{"compound": "Se2 Sn1", "space_group": "I-42d, No. 122", "experimental value": "Se2 Sn1 (P-3m1): volume 25.73 Å³/atom (diffraction)", "method": "DFT-LDA", "remark": "doubtful: it relaxed to a cell whose proportions differ from the given one's by over 8%", "mean atomic volume [Å³ per atom]": 28.3}
{"compound": "Mo1 Si4 Zr1", "space_group": "P2, No. 3", "method": "PBEsol+SOC", "average DOS within approximately ±0.4 eV of the Fermi level [states/eV per atom]": 0.293}
{"compound": "WMo3S6Se2", "space_group": "P-6m2", "system": "+0.75% uniaxial strain along [11-20]", "method": "PBE+D3(BJ)", "theoretical Eg (direct) [eV]": 0.794}
{"compound": "Li2Mg4CoAu", "space_group": "R-3m", "system": "+1.2% uniaxial strain along [0001]", "method": "GGA-PBEsol", "mean transverse strain ε_trans [%]": -0.212}
{"compound": "As2 Mg1 Si1", "space_group": "P3m1, No. 156", "method": "r2SCAN meta-GGA", "density [g/cm3]": 3.501, "mean nearest-neighbour distance [Å]": 2.375, "cell length a [Å]": 4.033, "unit-cell parameter c [Å]": 6.810, "⟨dNN⟩ (Si site, 4-fold coordination) [Å]": 2.459}
{"compound": "ordered Si0.25Ge0.75O2", "space_group": "Immm, No. 71", "system": "at 3 GPa", "method": "GGA-PBEsol", "mean atomic volume [Å³ per atom]": 8.9}
{"compound": "Ag1 Au1 Cu2 Sn2", "space_group": "I4mm, No. 107", "method": "LAK", "heat of formation [eV/atom]": 0.10}
{"compound": "Cu3 S2 Se2 Ta1", "space_group": "Cmm2, No. 35", "system": "-1% biaxial strain in the (001) plane", "method": "DFT-LDA", "E(ε) − E(0) [meV/atom]": 1.673, "mean in-plane normal stress in the tension-positive convention [GPa]": -1.247}
{"compound": "Cs2 Ni1 O2", "space_group": "I4/mmm, No. 139", "system": "on the lattice of Rb2NiO2", "method": "GGA-PBEsol", "second-order elastic constant C44 [GPa]": 6.20, "maximum atom-resolved spin moment [μ_B]": 1.161, "νH": 0.394}
{"compound": "wurtzite CdS", "space_group": "P63mc", "system": "-2.4% biaxial strain in the (11-20) plane", "method": "GGA-PBEsol", "lowest q = 0 optical phonon frequency ν_opt (minus sign if imaginary) [cm-1]": 37.80}
{"compound": "O4 Ta1 Y1", "space_group": "P21/c, No. 14", "experimental value": "O4 Ta1 Y1 (M' monoclinic, P2/c): formation enthalpy -2067 kJ/mol (powder, 298 K, oxide melt solution calorimetry with literature oxide enthalpies)", "method": "SevenNet-0 (machine-learned potential)", "heat of formation [eV/atom]": -3.28}
{"compound": "Nb1 O4 Ru1", "space_group": "Cmmm, No. 65", "system": "on the lattice of VNbO4", "method": "r2SCAN meta-GGA", "average DOS within approximately ±0.2 eV of the Fermi level [states/eV per atom]": 0.363, "electron spin polarization in an energy window around EF [%]": -62.20, "maximum atom-resolved spin moment [μ_B]": 0.997}
{"compound": "Ba2 Nb1 O6 Sn1", "space_group": "P4/mmm, No. 123", "method": "GGA-PBEsol", "remark": "doubtful", "average DOS within approximately ±0.2 eV of the Fermi level [states/eV per atom]": 0.201}
{"compound": "In2TeS", "space_group": "R-3m", "method": "PET-OMat-S (machine-learned potential)", "B0 [GPa]": 47}
{"compound": "anti-CdI2-type Ti2O", "method": "GGA-PBE", "average DOS within approximately ±0.2 eV of the Fermi level [states/eV per atom]": 0.366, "average vF [10⁵ m/s]": 3.659}
{"compound": "Hf1 N3 Ti2", "space_group": "C2/c, No. 15", "method": "GGA-PBE", "theoretical VBM–CBM gap [eV]": 0.00}
{"compound": "Hg2 La1", "space_group": "P6/mmm, No. 191", "method": "r²SCAN+SOC", "theoretical VBM–CBM gap [eV]": 0.00}
{"compound": "O2 Ti1", "space_group": "P42/mnm, No. 136", "system": "on the lattice of SnO2", "experimental value": "unstrained O2 Ti1 (rutile, P42/mnm): bulk modulus 206 GPa", "method": "GGA-PBE", "B0 [GPa]": 61}
{"compound": "Ca1 Hf2 O6 Sr1", "space_group": "Pmm2, No. 25", "method": "GGA-PBEsol", "mean atomic volume [Å³ per atom]": 13.7}
{"compound": "HfZrO4", "space_group": "Cmmm", "system": "+3% uniaxial strain along [100], other dimensions held", "method": "GGA-PBEsol", "theoretical VBM–CBM gap [eV]": 3.46}
{"compound": "Hf2Zr3O10", "space_group": "R-3m", "system": "+3% biaxial strain in the (0001) plane", "method": "SevenNet-l3i5 (machine-learned potential)", "E(ε) − E(0) [meV/atom]": 16.13, "mean in-plane normal stress in the tension-positive convention [GPa]": 7.475}
{"compound": "A15 Zr3Au", "system": "+2% biaxial strain in the (110) plane, other dimensions held", "method": "PET-OMat-S (machine-learned potential)", "E(ε) − E(0) [meV/atom]": 13.73, "mean in-plane normal stress in the tension-positive convention [GPa]": 5.030}
{"compound": "Al1 P1 Se3", "space_group": "R-3, No. 148", "method": "r²SCAN+rVV10", "average DOS within approximately ±0.2 eV of the Fermi level [states/eV per atom]": 0.540}
{"compound": "ordered PbS0.2Se0.8", "space_group": "I4/mmm, No. 139", "system": "-2.25% biaxial strain in the (110) plane", "method": "GGA-PBEsol", "mean atomic volume [Å³ per atom]": 26.7}
{"compound": "F6 Na2 Ni1", "space_group": "Fm-3m, No. 225", "method": "r2SCAN meta-GGA", "me* [m0]": 1.95}
{"compound": "ScTaO4", "space_group": "Cmc21", "method": "GGA-PBE", "remark": "doubtful: it includes the strain energy of another functional's geometry", "heat of formation [eV/atom]": -3.05}
{"compound": "La2MnSnO6", "space_group": "C2/m", "method": "GGA-PBEsol", "minimum first-shell coordination distance d_min of Sn [Å]": 2.065, "distance from tin to the furthest atom in its first coordination sphere [Å]": 2.084}
{"compound": "N1 Ni4", "space_group": "Pm-3m, No. 221", "method": "PET-OMat-S (machine-learned potential)", "modulus of rigidity (Hill average) [GPa]": 63.95, "isotropic Young's modulus in the Voigt–Reuss–Hill (VRH) scheme [GPa]": 173.5, "second-order elastic constant C11 [GPa]": 337.0, "second-order elastic constant C12 [GPa]": 133.4, "second-order elastic constant C44 [GPa]": 46.41, "νH": 0.356}
{"compound": "Cu3 Ta1 Ti2", "space_group": "P3m1, No. 156", "system": "at 15 GPa", "method": "GGA-PBEsol", "average DOS within approximately ±0.2 eV of the Fermi level [states/eV per atom]": 0.946}
{"compound": "15R-ZnS", "experimental value": "a = 3.82, c = 46.8 Å (15R, hexagonal axes); ZnS (wurtzite, P63mc): density 4.1 g/cm³ (synthetic)", "method": "GGA-PBE", "density [g/cm3]": 4.007, "mean nearest-neighbour distance [Å]": 2.357, "cell length a [Å]": 3.849, "unit-cell parameter c [Å]": 47.22, "shortest Zn nearest-neighbor distance [Å]": 2.357}
{"compound": "L12 Pd3Fe", "method": "GGA-PBE", "remark": "doubtful", "average vF [10⁵ m/s]": 2.906}
{"compound": "ordered Cd0.25Zn0.75S", "space_group": "P3m1, No. 156", "system": "+0.8% uniaxial strain along [0001]", "method": "Stillinger-Weber (force field)", "mean atomic volume [Å³ per atom]": 21.0}